Compound; Space group; Method; Average volume per atom [A^3/atom]; measured
Sc9Tl2B16; P-6m2; r²SCAN; 11.6; -
FeO; C2/c; r2SCAN+U; 10.3; FeO (R-3m): volume 10.04 Å³/atom (12 K, diffraction)
K2ZrGe2O7; C2/c; r2SCAN+rVV10; 14.2; volume 14.42 Å³/atom (diffraction)
Ac2Mo3O12; C2/c; r²SCAN; 16.3; -
Ga3AlO6; R3; r²SCAN; 9.3; -
Zr2N; Fd-3m; r²SCAN; 16.3; -
SrLa7Cr4Ru4O24; P1; r²SCAN; 12.1; -
UO2(SO4); C2/c; r2SCAN+rVV10; 15.2; UO2(SO4) (P21/c): volume 15.08 Å³/atom (diffraction)